First-principles data

otavite (CdCO3) (space group No. 167), uniaxial [0001] strain of -0.75%
functional: DFT-PBEsol
V/N: 11.4 A^3/atom
experimental value: unstrained CdCO3 (R-3c): volume = 11.39 Å³/atom (diffraction)

AlCu (space group P-6m2)
functional: DFT-r2SCAN
mean density of states in a window of roughly ±0.2 eV centred on EF: 0.210 states/eV per atom
average Fermi velocity: 8.676 10⁵ m/s
unscreened plasma energy averaged over polarisation directions: 6.089 eV
Drude ħω_p (ab-plane component): 6.005 eV
free-carrier plasma energy in the c direction: 6.252 eV
direction-averaged ρλ: 13.71 10⁻¹⁶ Ω m²